## orthorhombic In2Se3 [#36]
DFT-r2SCAN results
ΔEf: -0.7 eV/atom
experiment: In2Se3 (R3m): formation enthalpy -275.8 kJ/mol (recommended value from an assessment of experiments)

## tetragonal La11Cr4HfN20 [#75]
DFT-r2SCAN results
ΔEf: -1.4 eV/atom

## orthorhombic PdAuRe2N4 [#51]
DFT-r2SCAN results
ΔEf: -0.1 eV/atom

## tetragonal Ni2Pd4Pt3 [#107]
DFT-r2SCAN results
ΔEf: -0.1 eV/atom

## tetragonal Zn4PS2Cl [#121]
DFT-r2SCAN results
ΔEf: -0.8 eV/atom

## orthorhombic ZrSi [#62]
DFT-r2SCAN results
ΔEf: -1.0 eV/atom
experiment: ZrSi (FeB type, Pnma): formation enthalpy -37 kcal/mol, or -0.802 eV/atom (298 K)

## rhombohedral Sc2Hf10Ga4C7Br [#166]
DFT-r2SCAN results
ΔEf: -0.9 eV/atom

## cubic Hf6PdAu [#200]
DFT-r2SCAN results
ΔEf: -0.3 eV/atom

## orthorhombic Li2Sm2Ge3 [#63]
DFT-r2SCAN results
ΔEf: -0.8 eV/atom

## monoclinic Fe5Pd7 [#12]
DFT-r2SCAN results
ΔEf: -0.1 eV/atom

## tetragonal TaSiS [#129]
DFT-r2SCAN results
ΔEf: -0.7 eV/atom

## rhombohedral CuVO3 [#161]
r2SCANh results
ΔEf: -1.8 eV/atom

## MoTeO6 [P21/c]
r2SCAN+U results
ΔEf: -1.5 eV/atom

## orthorhombic V2O5 [#44]
r2SCAN+U results
ΔEf: -2.3 eV/atom
experiment: V2O5 (Pmmn): formation enthalpy -373 kcal/mol (298 K)

## rhombohedral Lu15In4HfN20 [#160]
DFT-r2SCAN results
ΔEf: -1.6 eV/atom

## ThMgAl44Si14 [P4/m]
DFT-r2SCAN results
ΔEf: 0.2 eV/atom

## CsCuSnS3 [Pm]
r2SCAN+rVV10 results
ΔEf: -0.7 eV/atom

## monoclinic TlAsO2 [#14]
r2SCAN+rVV10 results
ΔEf: -1.2 eV/atom

## rhombohedral Be2SnO4 [#148]
DFT-r2SCAN results
ΔEf: -2.3 eV/atom

## rhombohedral LaAg3Sb2S6 [#146]
r2SCAN+rVV10 results
ΔEf: -0.6 eV/atom